DFT results

PBEsol run on trigonal Co-Pt-Ni-Cu compound CoPtNi4Cu2 in P3m1, SL with (m, n) = (2, 2) (remark: doubtful: differences from other cells or methods may come from unequal k-meshes, smearings or other settings) finished: net moment = 0.54 μB per atom
PBE run on orthorhombic PtMnTeSe in Pma2, SL with (m, n) = (2, 2) finished: net moment = 0.86 μB per atom
PBE+D3(BJ) run on trigonal SnVSe2S2 in P-3m1, SL with (m, n) = (4, 4) finished: net moment = 0.18 μB per atom
HSE06 run on MnCrN2F2 in Cmmm, 1 + 1 superlattice finished: net moment = 0.83 μB per atom
PBE+D3(BJ) run on NiClBr, nanosheet, 180°-twisted bilayer, Cl-on-Cl stacking finished: net moment = 0.67 μB per atom
PBEsol run on tetragonal Cr-Fe compound CrFe in P4/nmm, SL with (m, n) = (2, 2) (remark: not the ground state) finished: net moment = 0.94 μB per atom [experimental value: Fe0.5Cr0.5 (alloy, Im-3m): saturation moment per atom = 0.93 μB (saturation magnetisation at 0 K)]
WC run on monoclinic TiWV2O8 (titanium tungsten vanadium oxide) in P2, SL with (m, n) = (1, 1) finished: net moment = 0.33 μB per atom
PBEsol run on Mn2CoNiSi2 in P-3m1, 2 + 2 superlattice finished: net moment = 0.79 μB per atom
r²SCAN+rVV10 run on MnFeCo2Ni2 in P4mm, 1 + 1 superlattice finished: net moment = 1.81 μB per atom
LDA (VWN) run on Co in Fm-3m finished: net moment = 1.61 μB per atom [experimental value: saturation moment per atom = 1.74 μB (fcc, saturation magnetization)]
r²SCAN run on trigonal VWSeSTe2 in P3m1, SL with (m, n) = (1, 1) finished: net moment = 0.16 μB per atom
LDA run on ferrous bromide, nanosheet, bilayer, 0° twist, Br over deeper-lying Br finished: net moment = 1.33 μB per atom
LDA (VWN) run on cobalt dibromide, nanosheet finished: net moment = 1.00 μB per atom
r²SCAN run on manganese disulfide, nanosheet, bilayer, one layer rotated by 180°, S directly above Mn finished: net moment = 1.00 μB per atom
LDA run on chromium diselenide, nanosheet, 180°-twisted bilayer, Se-on-Se stacking finished: net moment = 0.71 μB per atom
PBE run on tetragonal Co-Ni-Al compound CoNiAl2 in P4/mmm finished: net moment = 0.13 μB per atom
LDA run on Mn2RhCo in Fm-3m finished: net moment = 1.98 μB per atom
LDA run on cobalt dioxide, nanosheet, bilayer, one layer rotated by 180°, O directly above Co finished: net moment = 0.27 μB per atom
optB86b-vdW run on orthorhombic Mn-Co compound MnCo3 in Pmm2 (remark: doubtful) finished: net moment = 0.41 μB per atom [experimental value: Co0.75Mn0.25 (alloy, Fm-3m): saturation moment per atom = 0.5 μB (magnetisation)]
RPBE run on L10 FePt finished: net moment = 1.66 μB per atom [experimental value: net moment = 1.7 μB/atom]
r²SCAN run on tetragonal Mn-Co-Cu-Al compound MnCoCuAl in P4mm (remark: not the ground state) finished: net moment = 1.24 μB per atom
HSE06 run on VAsBr, nanosheet finished: net moment = 0.33 μB per atom
LDA run on VTeSe, nanosheet finished: net moment = 0.25 μB per atom
PBE run on TiWCo4Al2 in P4/mmm, 2 + 2 superlattice finished: net moment = 0.48 μB per atom
PBE run on tetragonal Sr2TiRuO6 (strontium titanium ruthenium oxide) in P4/mmm (remark: doubtful: the k-mesh, or the interpolation on it, may be too coarse) finished: net moment = 0.02 μB per atom
PBEsol run on trigonal Co-Pd-Ni compound CoPdNi in P3m1 finished: net moment = 0.93 μB per atom
LDA run on WRu2Co in P-6m2 finished: net moment = 0.26 μB per atom
PBE+D3(BJ) run on vanadium disulfide, nanosheet, two stacked monolayers, same orientation, sulfur over hollow sites finished: net moment = 0.29 μB per atom
rev-vdW-DF2 run on trigonal VMoTeSSe2 in P3m1, SL with (m, n) = (2, 2) finished: net moment = 0.13 μB per atom
LDA run on trigonal EuCd2As2 (europium cadmium arsenide) in P-3m1 finished: net moment = 1.39 μB per atom [experimental value: saturation moment per atom = 1.42 μB (trigonal layered, in a saturating field, 2 K, SQUID magnetisation)]
PBE run on hexagonal Fe-Co compound FeCo2 in P-6m2 finished: net moment = 1.87 μB per atom
PBE run on cubic Ti-W-Co compound TiWCo4 in F-43m finished: net moment = 0.27 μB per atom